## diamond cubic Si (Fd-3m), B on Si's site next to a vacancy of Si, charge -1, spin 1, about C3v symmetry, nucleus: Si with 3 Si at 2.36 to 2.37 Å, with the most spin, mean of 3 alike
r2SCAN on HSE06 geometries results
atomic spin population (Voronoi partitioning): 0.383 electrons

## surface reaction CH$_{2}$CCHCCH(ads) + O(ads) → CHCCHCCH(ads) + OH(ads) on Mo(321)
optB88-vdW//rev-vdW-DF2 results
remark: the same calculation in rev-vdW-DF2 missed its lab check
energy barrier measured from the isolated adsorbed reactants: 1.14 eV

## amorphous phase of In-Ga-Zn-O with 4:1:1 cation stoichiometry, In atom (bonded to 6 O at 2.06 to 2.47 Å), sample 4, generated by quenching, no defect introduced
HSE06 on r2SCAN geometries results
remark: such values missed their lab check, which had only other elements; a learned potential made the glass
indium-115 quadrupolar coupling C_Q: 217 MHz

## a-InGaZnO$_{4}$ model prepared by cooling at 270 K/ps, Ga atom (bonded to 5 O; 3.42 Å from the defect) at interstitial H (charge -1; as a hydroxyl; nearest metals Ga at 2.3 Å, Ga at 2.6 Å, In at 2.9 Å, Ga at 2.9 Å and Zn at 3.0 Å)
r2SCAN meta-GGA results
remark: such values missed their lab check; a learned potential made the glass; metals trap two of the electrons, and in HSE06 such forms are almost never as stable as charge +1; includes a lasting rearrangement of the glass
gallium-71 quadrupolar coupling C_Q: 15.5 MHz
η (EFG): 0.45

## bare (111) face of platinum, inhibitor layer of butanal (bound by butanal → C4H7O* + ½ H2), surface cell area 1.67 nm²
rev-vdW-DF2//r2SCAN+rVV10 results
remark: r2SCAN+rVV10 missed its lab check on layers' densities and losses
incremental reaction energy per molecule from 4.2 to 4.8 molecules per nm²: -0.83 eV
incremental reaction energy per molecule from 4.8 to 5.4 molecules per nm²: -0.36 eV
incremental reaction energy per molecule from 5.4 to 6 molecules per nm²: 0.16 eV

## Cu$_{2}$HfIn (No. 225)
GGA-PBEsol results
lattice parameter along the a axis: 6.315 Å
measured: a = 6.351 Å (single crystal, single-crystal X-ray diffraction)

## the aqueous cleavage of the Ga-N bond of Ga(OH)2(H2O)-NHGa(OH)2(H2O) (a cluster model of GaN) by two HF, 3 further explicit waters, etchant at 1 mol/L, its parts already together, a path on which the metal first binds the new group
PBE0-D3(BJ)/SMD//B3LYP-D4 results
remark: this method missed its lab check; no saddle was found, so a constrained structure stands in for it; includes the metal's uptake of water; the metal may hold too few waters; forms with a further bridge, which can be much lower, were left out
relative Gibbs energy of TS3 (Ga-N scission and H transfer, 25 °C, separated reactants = 0): 14.2 kJ/mol

## OH- and H-covered (10$\bar{1}$0) face of GaN (one OH on each topmost gallium, one H on each topmost nitrogen), etch step *Ga + *OH + HBr(g) → *Ga-Br + H2O(g) (HBr turning OH into H2O), cell area 0.99 nm²
transition-state theory on rev-vdW-DF2//r2SCAN+rVV10 results
remark: not checked against measurements; a higher saddle may lie on the way; the saddle covers only a later part of the step
log10(k/s⁻¹) for barrier crossing from the start of the reaction path at 25 °C: 7.0
log10(k/s⁻¹) for barrier crossing from the start of the reaction path at 250 °C: 9.4
log10(k/s⁻¹) for barrier crossing from the start of the reaction path at 600 °C: 10.8

## h-BN (monolayer, free-standing), defect: B_N
r2SCAN+rVV10 + SOC results
remark: such values missed their lab check
(0/+) thermodynamic transition level above the valence band edge: -0.44 eV
vacuum-referenced (+1/0) charge transition level: -6.48 eV
(−/0) thermodynamic transition level above the valence band edge: 3.11 eV
vacuum-referenced (0/-1) charge transition level: -2.93 eV

## conversion of Al(CH$_{3}$CH(CH$_{2}$)CH$_{3}$)F$_{2}$(ad) to Al(CH$_{3}$CH(CH$_{2}$)CH$_{3}$)F(ad) + F(ad) on the mixed Al/Ni termination of NiAl(110)
r2SCAN+rVV10//rev-vdW-DF2 results
remark: the same calculation in rev-vdW-DF2 missed its lab check; no saddle was found on the path; the top lies below the separated reactants or products
top of the proposed energy profile, referenced to the adsorbed reactant: 0.73 eV
highest energy on the proposed pathway, relative to the vapor-phase reactant: -1.47 eV

## cubic rocksalt (B1) AlN with 4.17% yttrium substitution on the cation sublattice, relaxed lattice parameters and positions (zero stress), one Al$_{46}$Y$_{2}$N$_{48}$ SQS, no configurational averaging
HSE06 on r2SCAN+rVV10 geometries results
remark: the same calculation in r2SCAN+rVV10 missed its lab check
total energy difference with respect to the wurtzite phase: 320.7 meV per formula unit

## amorphous HfO$_{2}$ with 6.7 OH/nm², reaction O-H* + TiCl4 → O-TiCl3* + HCl, surface cell area 1.19 nm²
r2SCAN+rVV10 results
remark: one patch of a glass that a learned potential made
net Bader charge of the reacting O atom at the TS: -1.20 e
net Bader charge of the reacting H atom at the TS: 0.55 e
net Bader charge of the reacting Ti atom at the TS: 2.20 e
net Bader charge of the reacting Cl atom at the TS: -0.67 e

## niobium metal (No. 229), vacancy-mediated Ru diffusion, Nb-site substitutional–vacancy pair, vacancy also on the Nb site
PBEsol on r2SCAN geometries results
remark: not checked against measurements
migration energy for three-dimensional diffusion: 1.74 eV
highest transition-state energy among the impurity hops, referenced to the ground-state impurity–vacancy complex: 1.74 eV
solute–vacancy binding energy (positive = attractive): 0.21 eV

## gaseous ZrI2, name: zirconium diiodide
r2SCAN-D4//ωB97X-D3(BJ) results
remark: not checked against measurements
IP_ad: 6.96 eV

## an isolated pair of neutral H and K atoms, lowest electronic state found, head-on collision, by centre-of-mass energy
scalar-relativistic MP2 results
remark: not checked against measurements; less sure, as one determinant describes the pair poorly
turning-point distance for a collision energy of 300 eV: 0.2661 Å

## SnFBr$_{2}$⁻ + Br dissociation channel of electron attachment to an isolated SnFBr$_{3}$ molecule
B2GP-PLYP-D3(BJ)//ωB97X-D3(BJ) results
remark: not checked against measurements
reaction threshold energy from thermochemistry at 0 K: -1.11 eV

## NMe3 adsorbed on amorphous Si3N4 with 4.3 NH2 and 4.3 NH per nm², adsorbed as the whole molecule, 0.86 per square nanometre
r2SCAN+rVV10 results
remark: not checked against measurements; one small patch, and a learned potential made the glass; the surface is metastable, as it has a lower form
E$_{ad}$ (negative values indicate attraction to the surface): -0.56 eV

## c-Si (Fd-3m) at a substitutional In doping level of 7.7×10²⁰ cm⁻³ (atomic fraction 1.56%), neutral dopants arranged periodically, cell fixed to the undoped r2SCAN cell
r2SCAN meta-GGA results
remark: not checked against measurements
calculated lattice-strain contribution to the doping-induced band gap change: 0.016 eV

## gaseous Co(MeCp)(CO), name: carbonyl(methylcyclopentadienyl)cobalt
B2GP-PLYP-D3(BJ)//ωB97X-D3(BJ) results
remark: the singlet is spin-contaminated, so the true gap is probably about twice this; spin-contaminated
S–T gap E$_{singlet}$ − E$_{triplet}$ (without ZPVE): 0.39 eV

## CuAl2 (I4/mcm), Re on Al's site
RPBE results
remark: not checked against measurements
formation energy above that of the most favorable Re site, at the Cu-rich extreme where the formation energy of a native defect falls to zero: 0.18 eV
formation energy above that of the most favorable Re site, at the Al-rich extreme where the formation energy of a native defect falls to zero: 1.31 eV
formation energy relative to the most stable Re site, at the midpoint of the chemical potential range: 0.75 eV

## one Mo atom on free-standing monolayer 1H-MoS2 with a vacancy of one Mo and three of its S neighbours (cut from the upper face), at the saddle point for penetration through the sheet
r2SCAN+rVV10 results
remark: a lower path may be missing
sheet deformation energy: 1.49 eV

## clean Si(111)-2×2 with adatoms, neutral Sb atom on Si's site, 1.54 nm² cell
HSE06-D3(BJ)//r2SCAN+rVV10 results
remark: r2SCAN+rVV10 missed its lab check
segregation energy from the sixth atomic layer to an adatom's place (negative if favourable): -1.38 eV
segregation energy from the sixth atomic layer to the top atomic layer (a site that bears an adatom) (negative if favourable): -0.93 eV
segregation energy from the sixth atomic layer to the top atomic layer (a threefold site) (negative if favourable): -1.44 eV
segregation energy, 6th atomic layer → 2nd atomic layer (negative = favourable): -0.62 eV
subsurface segregation energy from layer 6 to layer 3, negative if favored: -0.26 eV

## amorphous In-Ga-Zn oxide (In:Ga:Zn = 3:1:1), O atom (bonded to 3 In and 1 Zn; 3.72 Å from the defect) at interstitial H (charge +1; as a hydroxyl; nearest metals In at 2.6 Å, In at 2.6 Å, In at 3.0 Å, Ga at 3.2 Å and In at 3.8 Å)
r2SCAN meta-GGA results
remark: such values missed their lab check; a learned potential made the glass
¹⁷O QCC (C_Q): -2.00 MHz
η (EFG): 0.62

## α-quartz SiO2(0001) with 9.7 geminal silanols per nm², etch step (*O)2SiF2 + PF3(g) → (*O)SiF3 + *OPF2 (PF3 breaking the Si-O back bond), 1.44 nm² cell
transition-state theory on HSE06-D3(BJ)//r2SCAN+rVV10 results
remark: r2SCAN+rVV10 missed its lab check on barriers
log10 reaction rate (s⁻¹ per free site, from gas, 1 Torr, 25 °C): -52.5
log10 reaction rate (s⁻¹ per free site, from gas, 1 Torr, 250 °C): -29.8
log10 reaction rate (s⁻¹ per free site, from gas, 1 Torr, 600 °C): -17.5
log10 of the rate constant in s⁻¹ for reaction from the adsorbed state at 25 °C: -44.9
log10 of the rate constant in s⁻¹ for reaction from the adsorbed state at 250 °C: -21.1

## non-crystalline Ga-Zn oxide of metal composition Ga:Zn = 5:1, Ga atom (bonded to 3 O and 1 H; to 4 O without the defect; 1.67 Å from the defect) at an O vacancy holding one H (charge +1; as H on metal; the missing O was bonded to 3 Ga; nearest metals Ga at 1.7 Å, Ga at 1.8 Å, Ga at 2.2 Å, Ga at 3.5 Å and Ga at 3.5 Å)
r2SCAN meta-GGA results
remark: not checked against measurements; a learned potential made the glass; without the cell's charged background, about 0.2 eV higher per unit of positive charge; with the core hole its sign may differ
initial-state Ga 1s core-level shift (CLS) from the mean Ga binding energy in the defect-free film: 0.52 eV
Ga 1s BE shift (initial state only, same atom, defective minus pristine): 0.34 eV

## gas-phase reaction GeH3(vinyl) → GeH2 + C2H4
transition-state theory on CCSD(T)//PBE0-D3(BJ) results
remark: not checked against measurements
log10 k∞ (s⁻¹) at 200 °C: -12.8
log10 k∞ (s⁻¹) at 300 °C: -8.1
log10 k∞ (s⁻¹) at 400 °C: -4.9

## gaseous ZrHF, name: fluorohydridozirconium
PBE0-D3(BJ)//ωB97X-D3(BJ) results
remark: the singlet is spin-contaminated, so the true gap is probably about twice this
S–T gap E$_{singlet}$ − E$_{triplet}$ (without ZPVE): 0.18 eV

## wurtzite AlN co-doped with Zn (12.5% of cation sites) and W (4.17% of cation sites), relaxed lattice parameters and positions (zero stress), one Al$_{40}$Zn$_{6}$W$_{2}$N$_{48}$ SQS, no configurational averaging
DFT-LDA results
remark: the same calculation in HSE06 missed its lab check
calculated band gap (counting any defect levels): 0.86 eV

## the reaction Rh(C2H4)2(acac)* + O* → Rh(CH3C(O)CHC(CH2)O)(C2H4)2* + OH* on Rh(211), acac: acetylacetonate
RPBE//rev-vdW-DF2 results
energy barrier measured from the isolated adsorbed reactants: 1.05 eV

## electron-induced loss of a singly charged chlorine cation from gas-phase CuCl(NH$_{2}$) leaving neutral Cu(NH$_{2}$) and 2 free electrons
PBE0-D3(BJ)//ωB97X-D3(BJ) results
remark: not checked against measurements; the double hybrid and the other functionals disagree
reaction threshold energy from thermochemistry at 0 K: 16.62 eV

## reaction NH$_{3}$* + O* → NH$_{2}$* + OH* on Si-terminated NiSi$_{2}$(111)
harmonic transition-state theory on optB88-vdW//rev-vdW-DF2 results
remark: the same calculation in rev-vdW-DF2 missed its lab check on barriers; no saddle, as the path falls straight to the products
log10 of the reverse rate constant in s⁻¹ at 300 °C, per site at unit coverages: 3.1

## the reaction SiF3CH3* → SiF2CH3* + F* on Ir(111)
r2SCAN+rVV10//rev-vdW-DF2 results
remark: the same calculation in rev-vdW-DF2 missed its lab check
intrinsic activation energy of the surface step, from the adsorbed reactant: 1.03 eV
saddle-point energy with respect to the gaseous reactant: 0.60 eV